rocksalt lithium chloride(001) surface in Fm-3m, 12.8 Å film
functional: DFT-PBE
ionisation energy: 7.1 eV

trigonal Al2NP(11-20) surface in P3m1, 6.9 Å film
functional: DFT (LDA)
ionisation energy: 5.4 eV

tetragonal ordered CdS0.5Se0.5(110) surface in P4/mmm, 5.5 Å film
functional: DFT-PBEsol
ionisation energy: 5.3 eV

orthorhombic Cd2S2SeZn(010) surface in Imm2, 18.2 Å film
functional: DFT-PBEsol
ionisation energy: 5.7 eV

trigonal ordered In0.5Ga0.5Se in P3m1, 2D sheet, 2 layers
functional: optB86b-vdW
remark: doubtful
ionisation energy: 5.9 eV

TiCrCl6 in R3, sheet, 2 layers
functional: rev-vdW-DF2
ionisation energy: 5.4 eV

c-boron nitride(110) surface, 16.7 Å film
functional: HSE06@PBE
ionisation energy: 7.6 eV

theta-aluminum oxide(100) surface, 11.4 Å film
functional: DFT (LDA)
ionisation energy: 7.2 eV

rhombohedral AlGaO3(0001) surface in R-3, 13.4 Å film
functional: DFT-PBEsol
ionisation energy: 6.5 eV

SnGe2Te3 in Cm, (010) surface, 6.4 Å film
functional: DFT-PBE
ionisation energy: 4.7 eV

4H-germanium(0001) surface, 6.6 Å film, hydrogen-capped
functional: DFT-PBE
ionisation energy: 4.6 eV

zinc-blende TiC in F-43m, (110) surface, 11.6 Å film
functional: LAK
ionisation energy: 3.7 eV

ZnTiO2Cl2 in Pmm2, sheet, 3 layers
functional: LDA+U
remark: doubtful
ionisation energy: 5.9 eV

tetragonal ordered In0.6Ga0.4P(100) surface in I-4m2, 4.1 Å film
functional: PBE+D3
ionisation energy: 5.5 eV

monoclinic lithium zinc germanate (Li2ZnGeO4) in C2/m, (010) facet, 7.3 Å film
functional: DFT-PBEsol
ionisation energy: 5.9 eV

KYF4 in R-3m, (11-20) surface, 4.0 Å film
functional: PBE0
ionisation energy: 9.8 eV

anatase-type zirconium dioxide(110) surface in I41/amd, 7.1 Å film
functional: DFT (LDA)
ionisation energy: 6.2 eV

orthorhombic O4SiW(100) surface in Cmmm, 6.4 Å film
functional: DFT-r2SCAN
ionisation energy: 5.0 eV

chalcopyrite copper indium diselenide(110) surface, 10.2 Å film
functional: DFT-r2SCAN
ionisation energy: 5.1 eV
measured: CuInSe2 (I-42d): ionisation energy = 5.65 eV (single crystal, (011) face, photoelectron spectroscopy)

Sr2HfO4 in Pbam, (010) surface, 10.3 Å film
functional: DFT-PBE
ionisation energy: 4.4 eV

SnSi5C6 in P31m, (10-10) surface, 14.3 Å film
functional: PBE+D3(BJ)
ionisation energy: 5.9 eV

Bi2Sb2SeTe5, neutral Te vacancy (site 3 of 5) in a sheet, 20-atom cell
functional: DFT-HSE06
remark: doubtful
ionisation energy: 4.7 eV

orthorhombic AlCu2GaO4(001) surface in Pnnm, 7.3 Å film
functional: DFT-PBEsol
ionisation energy: 4.8 eV

orthorhombic O8Si3Zr(010) surface in Cmmm, 9.5 Å film
functional: DFT-PBE
ionisation energy: 6.6 eV

rhombohedral AgCl2Li(10-10) surface in R-3m, 8.6 Å film
functional: DFT-PBEsol
ionisation energy: 5.8 eV

tetragonal ordered Hf0.5Zr0.5O2(110) surface in I41/a, 5.3 Å film
functional: DFT-r2SCAN
ionisation energy: 5.3 eV

InGaSb2 in P3m1, (11-20) surface, 9.1 Å film
functional: DFT-PBE
ionisation energy: 4.8 eV

GaSe in P-6m2, sheet, 4 layers
functional: LDA+SOC
ionisation energy: 5.4 eV
measured: GaSe (P-6m2): ionisation energy = 5.4 eV (ultraviolet photoemission in ultrahigh vacuum)

monoclinic S4Se2Zr3 in C2/m, 2D sheet, 1 layer
functional: PBE0@PBE
ionisation energy: 6.8 eV

CdI2-type germanium diiodide in P-3m1, 2D sheet, 4 layers
functional: rev-vdW-DF2
ionisation energy: 6.0 eV

α-quartz GeO2 in P3121, (0001) surface, 7.6 Å film
functional: DFT-PBEsol
ionisation energy: 8.2 eV

orthorhombic distrontium silicide (Sr2Si) in Pnma, (010) facet, 10.2 Å film
functional: HSE06@PBE
ionisation energy: 2.8 eV